{"compound": "(110)-oriented Hg2Sb3Cl surface", "space_group": "No. 15", "method": "r2SCAN+rVV10", "semilocal electron affinity [eV]": 4.41, "semilocal ionisation energy [eV]": 5.19}
{"compound": "TbGaI", "space_group": "No. 164", "method": "r2SCAN+D4", "shear modulus [GPa]": 20, "Young's modulus [GPa]": 50}
{"compound": "La4SeS2", "space_group": "No. 166", "method": "r²SCAN", "largest atomic moment [μB]": 0.15, "magnetisation [T]": 0.00, "size of the spin polarisation at Fermi level [%]": 0.00}
{"compound": "(110)-oriented TaSi surface", "space_group": "No. 71", "method": "RPBE", "adsorption energy of CO by RPBE [eV]": -1.247}
{"compound": "Ba2Zn(PO4)2", "space_group": "No. 14", "method": "an optimally tuned hybrid (PBE-based, with a spin-orbit correction)", "calculated excess of the least direct gap over the band gap, by the optimally tuned hybrid [eV]": 0.00}
{"compound": "NpNi4As2", "space_group": "No. 136", "method": "r²SCAN", "largest atomic moment [μB]": 3.49, "magnetisation [T]": 0.00, "size of the spin polarisation at Fermi level [%]": 0.00, "lead of parallel spins over the best other order [meV per magnetic atom]": -30}
{"compound": "cubic double perovskite Sr2AlNbO6", "method": "r2SCAN+rVV10", "density [g/cm³]": 5.54, "energy above competing phases [meV/atom]": -67, "cohesive energy [eV/atom]": 6.52}
{"compound": "(0001)-oriented Ca2Co2I surface", "space_group": "No. 194", "method": "r²SCAN", "surface energy [J/m²]": 0.29}
{"compound": "GaO", "space_group": "No. 44", "system": "Ga_i", "method": "the study of a defect (r2SCAN, against HSE06's band edges)", "defect's formation energy in mid-gap, under the growth that favours it [eV]": 1.67, "interstitial's formation energy in mid-gap, from its element [eV]": 1.67}
{"compound": "Eu3Au", "space_group": "No. 62", "method": "r²SCAN", "elongation of the equilibrium shape": 1.1, "flatness of the equilibrium shape": 1.07, "mean surface energy of the equilibrium shape [J/m²]": 0.63, "formation energy of a 5 nm particle [eV per atom]": -0.322, "sphericity of the equilibrium shape": 0.96}
{"compound": "Sr16TiSn15O48", "space_group": "I4/m", "method": "HSE06", "calculated band gap with spin-orbit coupling [eV]": 3.78, "density [g/cm³]": 6.34, "energy above competing phases [meV/atom]": 9}
{"compound": "Zr3In2N", "space_group": "No. 213", "method": "r²SCAN", "remark": "the magnetic order is undecided", "largest atomic moment [μB]": 0.06, "magnetisation [T]": 0.05, "size of the spin polarisation at Fermi level [%]": 37, "lead of parallel spins over the best other order [meV per magnetic atom]": 2}
{"compound": "CaMg14CrO16", "space_group": "No. 47", "method": "HSE06", "calculated band gap [eV]": 2.10}
{"compound": "LaSc3Se6", "space_group": "No. 11", "method": "HSE06", "calculated band gap [eV]": 1.04}
{"compound": "InGa2Te3", "space_group": "No. 12", "method": "r2SCAN+rVV10", "shear modulus [GPa]": 13, "Young's modulus [GPa]": 33}
{"compound": "Chevrel phase LiMo6Se8", "space_group": "R-3", "system": "(10-11) surface", "method": "the study of adsorption in HSE06+D4 (starting from r2SCAN's structures)", "adsorption energy of H by HSE06+D4 [eV]": -0.08, "adsorption energy of OH by HSE06+D4 [eV]": 0.20, "adsorption energy of H less that of OH by HSE06+D4 [eV]": -0.28}
{"compound": "BaPd3Cu2", "space_group": "No. 191", "method": "PBEsol", "density [g/cm³]": 9.18, "energy above competing phases [meV/atom]": 17, "states at Fermi level [per eV per atom]": 0.36}
{"compound": "AlSbO3", "space_group": "No. 160", "method": "r²SCAN", "binding energy of a hydrogen-like donor [meV]": 28.7, "orbital radius of a hydrogen-like donor [Å]": 15.7, "static permittivity that screens a point charge": 15.9}
{"compound": "Co2ZnSi", "space_group": "No. 123", "method": "r²SCAN", "spin polarisation of the current, negative for the minority spin [%]": 0.00, "lowest plasma frequency of any direction [eV]": 4.11, "highest plasma frequency of any direction [eV]": 4.33, "resistivity times mean free path [10⁻¹⁶ Ω m²]": 17.5, "resistivity times mean free path, along the best axis [10⁻¹⁶ Ω m²]": 15.0, "resistivity times mean free path, along the worst axis [10⁻¹⁶ Ω m²]": 19.1}
{"compound": "Ti4Nb3Mo2", "space_group": "P-1", "method": "r²SCAN", "bulk modulus [GPa]": 157}
{"compound": "LaNi3Cu2", "space_group": "No. 191", "method": "PBEsol", "shear modulus [GPa]": 60, "Young's modulus [GPa]": 157}
{"compound": "Ba3In2O6", "space_group": "No. 139", "method": "HSE06", "calculated band gap [eV]": 2.10, "experiment": "band gap 2.8 eV (tetragonal, powder)"}
{"compound": "α-WSi2", "method": "r2SCAN+rVV10", "net magnetic moment [μB per atom]": 0.00}
{"compound": "DyAu2Si2", "space_group": "No. 139", "method": "r²SCAN", "formation energy [eV per atom]": -0.60}
{"compound": "Mg7CoMo16O32", "space_group": "No. 121", "method": "r2SCAN+U", "largest atomic moment [μB]": 2.50, "magnetisation [T]": 0.05, "lead of parallel spins over the best other order [meV per magnetic atom]": -211}
{"compound": "RbWOBr4", "space_group": "No. 5", "method": "r2SCAN+rVV10", "barrier to sliding [meV/Å²]": 4.70, "barrier to sliding, at the harder gap if there are two [meV/Å²]": 4.70}
{"compound": "VO", "space_group": "No. 59", "method": "HSE06", "calculated least direct gap [eV]": 3.59, "density [g/cm³]": 5.64, "energy above competing phases [meV/atom]": -39, "experiment": "VO (Fm-3m): density 5.758 g/cm³"}
{"compound": "(11-1)-oriented Rb2GeSe3 surface", "space_group": "No. 12", "method": "the study of adsorption in HSE06+D4 (starting from r2SCAN+rVV10's structures)", "adsorption energy of H by HSE06+D4 [eV]": 1.06}
{"compound": "K2WO4", "space_group": "No. 12", "system": "neutral V_O", "method": "r²SCAN", "change of the net moment by a vacancy [μB]": 0.00}
{"compound": "NaSn2P2", "space_group": "No. 166", "method": "vdW-DF3-opt2", "volume [Å³ per atom]": 24.0}
{"compound": "ScGa2", "space_group": "Cmmm", "system": "(010) surface", "method": "RPBE", "adsorption energy of H by RPBE [eV]": -0.03, "adsorption energy of OH by RPBE [eV]": -0.95, "adsorption energy of H less that of OH by RPBE [eV]": 0.92}
{"compound": "(001)-oriented ZrVSi surface", "space_group": "No. 129", "system": "slab: large", "method": "the study of adsorption in HSE06 (starting from r2SCAN's structures)", "adsorption energy of O by HSE06 [eV]": -1.706}